Calculated properties

AgCuI2 (#122) was studied in the relaxation of a second structure type (r²SCAN+rVV10), where its DFT band gap change on transformation to the α-NaFeO2-type structure equals -1.11 eV and its V(α-NaFeO2 type)/V(original phase) − 1 equals -16.6 %.

CoRuWTe6 (#4) was studied in r²SCAN+rVV10, where its average volume per atom equals 24.1 Å3/atom.

ZnAl3O5 (P21/m) was studied in r2SCAN meta-GGA, where its crystal density equals 3.82 g/cm³, its decomposition energy (negative if stable) equals 77 meV atom⁻¹, its cohesive energy of the solid equals 5.83 eV/atom and its DOS at EF equals 0.02 per eV per atom.

CdC2Br2 (#166) was studied in r²SCAN+D4, where its rigidity modulus equals 23 GPa and its elastic modulus equals 57 GPa.

cubic CsGeI3 (#221) was studied in HSE06 hybrid DFT, where its calculated electronic band gap equals 0.86 eV. When CsGeI3 (R3m) is measured, the band gap is 1.6 eV.

GeRu2O5 (P21/c) was studied in r2SCAN meta-GGA, where its calculated electronic band gap equals 0.05 eV.

Within r²SCAN+rVV10, Mg2VSe4F (#4) (remark: the magnetic order is undecided) is found to have a largest atomic magnetic moment of 1.26 Bohr magnetons, a magnetic polarization J of 0.07 T, an abs((N_↑ − N_↓)/(N_↑ + N_↓)) at EF of 69 % and an energy change from FM to the most stable non-FM ordering of 2 meV per magnetic atom.

Within r²SCAN+rVV10, Li2C2O4·8H2O (#2) is found to have a bulk elastic modulus of 26 GPa.

CuGaO3 (#33) was studied in r2SCAN meta-GGA, where its total magnetic moment per atom equals 0.00 Bohr magnetons per atom.

Within r²SCAN+rVV10, GaMo3N5 (#11) is found to have an enthalpy of formation of -0.54 eV/atom.

YMn3Co2 (Cmmm) was studied in r2SCAN meta-GGA, where its total magnetic moment per atom equals 0.76 Bohr magnetons per atom.

Within r²SCAN+U, Mn2HfF12 (#148) (remark: the crystal is unstable) is found to have a decomposition energy per F2 released of 1.26 eV per molecule.

Within r2SCAN meta-GGA, the (10-10) face of Cs3AuO (#194) is found to have an ionisation energy of 2.99 eV.

Within r2SCAN meta-GGA, Co4Si3 (#4) (remark: the magnetic order is undecided) is found to have a total magnetic moment per atom of 0.34 Bohr magnetons per atom.

ScSi2O6 (#11) was studied in r2SCAN meta-GGA, where its average volume per atom equals 12.1 Å3/atom.

The (10-10) surface of Fe3Co4B3 (P63mc) was studied in r2SCAN meta-GGA, where its surface energy γ equals 2.58 J/m².